DFT results

## Ag₂ClBr [I4̄2d, #122]
TASK results
calculated band gap: 2.74 eV

## CaZn [Pm-3m], (110) surface, 20.4 Å film
mBEEF results
calculated band gap: 0.00 eV

## TiNbSi(101̄0) slab [P6̄2m, #189], 17.6 Å thick film
HISS+SOC results
work function: 4.11 eV

## Li₂PtBr₆ [P3̄1m, #162], freestanding sheet, 2L
mBEEF results
ionization energy: 7.61 eV

## Cu7Zn2, (10-10) film, about 12 Å thick
DFT-r2SCAN results
density of states within about 0.2 eV of the Fermi level: 0.346 states/eV per atom

## Hf₂TaS₄Se₂ [P3̄m1, #164], Sb dopant on a S site (site 2 of 2), 1 out of 16
HSE06+D3(BJ) results
density of states within about 0.4 eV of the Fermi level: 0.216 states/eV per atom

## BaSi2 [C2/m]
DFT-PBEsol results
volume: 24.5 Å³/atom
experiment: BaSi2 (P-3m1): volume = 25.20 Å³/atom (diffraction)

## In₂AsSb(110) slab [Pmc2₁, #26], 7.7 Å thick film
TM results
calculated band gap: 0.93 eV
experiment: InAs0.50Sb0.50 (alloy, zinc blende, F-43m): band gap = 0.11 eV (film, 5 K, magneto-infrared transmission)

## KNaAl₂Si₂ [P4mm, #99], neutral Al monovacancy, supercell size: 48 atoms, reference: pure elements
DFT (LDA) results
remark: doubtful: it includes the strain energy of another functional's geometry
defect formation energy: 1.71 eV

## In3AlP2As2 [Cmm2], S substituting for As, 1 in 8
optB88-vdW results
remark: doubtful: it includes the strain energy of another functional's geometry
substitution energy: -0.19 eV

## FeCoSi [Pnma, #62]
vdW-DF2 results
density of states within about 0.4 eV of the Fermi level: 1.183 states/eV per atom
spin polarisation near the Fermi level: -15.14 %
largest spin moment on one atom: 0.573 μB

## Rb₂K₂CdP₂(112̄0) slab [R3̄m, #166], 11.6 Å thick film
DFT-PBEsol results
ionization energy: 2.64 eV

## MnNi₂Cu(100) slab [I4/mmm, #139], 7.2 Å thick film
DFT-PBEsol results
mean distance to the nearest neighbour: 2.434 Å
distance between the film's outermost nuclei: 5.488 Å
shortest distance between two atoms: 2.386 Å

## CaRh₂GaGe [I4mm, #107], neutral Ca monovacancy, 25-site supercell
DFT-PBEsol results
density of states within about 0.4 eV of the Fermi level: 0.418 states/eV per atom

## ScGeTe4 [Cmc21]
PET-OMAD-S (machine-learned potential) results
remark: doubtful: it includes the strain energy of another functional's geometry
energy of formation: -0.49 eV/atom

## CuAlTe2 [I-42d], Be substituting for Al, 1 in 8
DFT (LDA) results
remark: doubtful: it includes the strain energy of another functional's geometry
substitution energy: 0.53 eV